Computed values

- L12 Pt3In (space group Pm-3m, cubic): DFT (PBEsol) electron-phonon mass enhancement parameter λ 0.398, electronic mean free path ℓ at 300 K 5.775 nm
- zircon-type lutetium(III) phosphate (space group I4_1/amd, tetragonal): PET-OMAD-S (machine-learned potential) (remark: without LO-TO splitting) highest phonon wavenumber at q = 0 (without LO–TO splitting) 1015 1/cm; vs experimental value: highest zone-centre phonon 1067 cm⁻¹ (295 K, micro-Raman)
- L12 scandium trialuminide, under biaxial strain of -4.5% in the (110) plane, other dimensions fixed: DFT (r2SCAN) DOS near E_F (about ±0.2 eV) 0.281 states/eV per atom, mean Fermi velocity ⟨v_F⟩ 7.995 10⁵ m/s, Drude ħω_p (rms average over x, y and z) 6.116 eV, bulk resistivity × MFP, directional mean 12.39 10⁻¹⁶ Ω m², energy difference ΔE with respect to the unstrained lattice 58.54 meV per atom, mean in-plane stress (negative in compression) -13.62 GPa
- zinc-blende gallium monophosphide, P = 4 GPa: DFT (PBEsol) m_e* 0.31 mₑ; vs experimental value: GaP (F-43m): electron mass 0.25 m_e (n-type, cyclotron mass, B along [100], pulsed-field cyclotron resonance)
- AlBN2 (space group P3m1, trigonal): PBEsol on HSE06 bands + spin-orbit coupling isotropic average of the electron mobility at T = 300 K 134.2 cm2/V·s, 300 K electron mobility parallel to the basal plane 95.81 cm2/V·s, c-axis electron mobility μ_n (300 K) 211.0 cm2/V·s, electron mobility μ_n (avg. in strained plane, T = 300 K) 153.4 cm2/V·s, electron mobility perpendicular to the strained plane at 300 K 95.81 cm2/V·s
- Sr6SnPbO2 (space group Fm-3m, cubic): DFT (PBE) (remark: doubtful: it includes the strain energy of another functional's geometry) mixing energy relative to Sr3PbO and Sr3SnO in the Pm-3m structure 0.409 meV per atom
- calcium difluoride (CaF2) (space group Fm-3m, cubic), -1% (111) biaxial strain: PBE+D3 mean atomic volume 13.8 Å3/atom; vs experimental value: unstrained CaF2 (Fm-3m): volume 13.58 Å³/atom (diffraction)
- zinc-blende ZnTe, P = 0.5 GPa: HSE06@PBE calculated direct band gap 2.255 eV; vs experimental value: ZnTe (cubic, F-43m) at ambient pressure: band gap 2.2 eV (298 K)